Ni2PtAu [#129] by r2SCAN + spin-orbit coupling -> Pt orbital magnetic moment (spin quantization axis along c) 0.096 μ_B, orbital moment μ_L of Pt for spins parallel to the a axis 0.104 μ_B
ZrB12H12 [C2/c] by r2SCAN shifted to the HSE06 gap -> refractive index at 589 nm 1.33
Nb5W2 [#139] by r2SCAN -> lowest bulk plasmon energy 11.55 eV
MgAl2SiN4 [#121], gadolinium atom occupying a magnesium lattice site (Gd_Mg) by r2SCAN with HSE06 band edges (remark: further charges may be stable; 4f levels left out) -> charge-state transition level (+/0) referenced to the VBM 4.40 eV, charge-state transition level (+/0) under the CBM 0.08 eV
TlLu(CO3)2 [C2/c] by r2SCAN -> 1D u_rms(Tl) at 298 K 0.152 Å, 1D u_rms(Lu) at 298 K 0.088 Å, 1D u_rms(C) at 298 K 0.102 Å, 1D u_rms(O) at 298 K 0.136 Å
ZrCl3 (zirconium(III) chloride) [#193] by r2SCAN+D4 -> average volume per atom 27.1 Å³/atom [experiment: ZrCl3 (C2/m): volume 40.84 Å³/atom (diffraction)]
Cs2SeI2Br4 [#139] by r2SCAN+rVV10 shifted to the HSE06 gap -> direct contribution to the absorption coefficient at 589 nm 22 per μm
Pt3B [#17] by r2SCAN -> hyperbolic bandwidth 0.00 eV